Simulation summary

r²SCAN gives tetragonal BaMoO4 (cell and ions relaxed in r2SCAN+rVV10) (remark: of the electrons alone, at long wavelengths) an optical index n of 1.85 and a birefringence Δn of 0.00469. AM05 gives B2 HfRu (Pm-3m) a ΔHf of -0.8 eV/atom. As measured, it has a formation enthalpy of -184 kJ/mol (by calorimetry).